First-principles data

monoclinic SrMnO₃ (strontium manganite) in C2/m by r²SCAN → net moment 0.00 μB per atom
cubic Os₂ZrAl in Fm-3m by PBE → net moment 0.00 μB per atom
hexagonal CsCoBr₃ in P6₃/mmc by PBE → net moment 0.60 μB per atom
CrIrPt2 in P4/mmm by r²SCAN → net moment 0.63 μB per atom
tetragonal LiYCl₄ in I4₁/a by r2SCANh → net moment 0.00 μB per atom
trigonal BiTeI (bismuth telluroiodide) in P3m1 by HSE06+D3 → net moment 0.00 μB per atom
triclinic FeRhSb₅Se in P1 by r2SCAN+rVV10 → net moment 0.00 μB per atom
trigonal Na₂Mg₃C₉Cl₈ in P-3m1 by r2SCAN+rVV10 → net moment 0.00 μB per atom
tetragonal CoMnSe₂ in I-42d by r2SCAN+rVV10 → net moment 0.50 μB per atom
hexagonal K₃Mo₂O₇Br in P6₃/mmc by r2SCAN+rVV10 → net moment 0.00 μB per atom
trigonal Ba₃Er₄O₉ in P3 by r²SCAN (remark: 4f moments left out) → net moment 0.00 μB per atom
Sr3Co2O6 in Imm2 by r2SCAN+U → net moment 0.00 μB per atom [measured: Sr3Co2O6 (R-3c): saturation moment per atom 0.4091 μB (powder, in a saturating field, SQUID magnetometry)]
WRe2 in P6/mmm by PBE → net moment 0.00 μB per atom
RbLuHfO4 in Pmma by HSEsol → net moment 0.00 μB per atom
SrCa in Pm-3m by PBE → net moment 0.00 μB per atom
tetragonal SrNiSn₃ in I4mm by r²SCAN → net moment 0.00 μB per atom